K2SrTh2Mo6O24 (P-1): theory against experiment

Volume: calculated: DFT (r2SCAN) 14.28 Å³/atom; hybrid DFT (HSE06) 14.28 Å³/atom | lab: 14.57 Å³/atom (293 K, diffraction)